DFT results

We ran r²SCAN on Bi1 Sb1 Te3 (#160) (at 4 GPa) (remark: doubtful: the k-mesh, or the interpolation on it, may be too coarse) and found that its density of states within about 0.2 eV of the Fermi energy is 0.369 states/eV per atom.
We ran PET-OMat-S (machine-learned potential) on T′-La₂PdO₄ (at 2 GPa) and found that its average volume per atom is 14.9 Å³ per atom. Measurements on La2PdO4 (I4/mmm) at ambient pressure find a volume of 14.82 Å³/atom (diffraction).
We ran HSE on Cl1 Mg2 Sb1 (#160) and found that its calculated bandgap is 1.12 eV.
When C1 Pt1 Si1 Sn1 (#160) (at 8 GPa) is calculated with rev-vdW-DF2, the lowest zone-centre optic mode frequency (negative when imaginary) is 89.22 1/cm.
We ran PBE+D3(BJ) on wurtzite BN (+1% uniaxial strain along [0001]) and found that its average volume per atom is 5.9 Å³ per atom. When unstrained BN (F-43m) is measured, the volume is 5.91 Å³/atom (diffraction).
We ran WC on monoclinic HfO₂ (#14) (at 3 GPa) (remark: doubtful) and found that its harmonic mean of the directional hole effective masses is 2.857 m₀.
When Al1 In1 O3 (#161) is calculated with GGA-PBE (remark: without LO-TO splitting), the top zone-centre optical mode is 656 1/cm.
When rhombohedral perovskite KNbO₃ (at 6 GPa) is calculated with GGA-PBEsol, the static dielectric constant is 80.9. As measured, KNbO3 (Amm2) at ambient pressure has a static permittivity of 700 (293 K, approximate value).
When Al1 Ga1 N1 Sb1 (#156) is calculated with vdW-DF (remark: doubtful: it includes the strain energy of another functional's geometry), the enthalpy of formation is -0.11 eV atom⁻¹.
We ran SCAN on Ca3 Se4 Sn1 (#47) and found that its enthalpy of formation is -1.78 eV atom⁻¹.
When beta-Sn (#141) (-2% biaxial strain in the (001) plane) is calculated with PET-MAD-S 1.6 (machine-learned potential), the E_strain is 7.389 meV per atom and the ⟨σ∥⟩ (tension positive) is -2.221 GPa.
When O4 Pb2 Sn1 (#135) is calculated with GGA-PBE, the average volume per atom is 18.4 Å³ per atom.
We ran GFN1-xTB (tight binding) on Al1 Ga3 O6 (#148) and found that its energy relative to the ordered R3 structure is -1.631 meV per atom.
When rutile NiF₂ (+1% biaxial strain in the (001) plane) is calculated with CHGNet 0.3.0 (machine-learned potential) (remark: without LO-TO splitting), the top zone-centre optical mode is 418 1/cm.
We ran r²SCAN on O6 Pb2 Ti1 Zr1 (#25) and found that its average volume per atom is 13.8 Å³ per atom.
When Ba1 Ca3 F16 Mn4 (#8) is calculated with PBE+U, the average volume per atom is 15.2 Å³ per atom.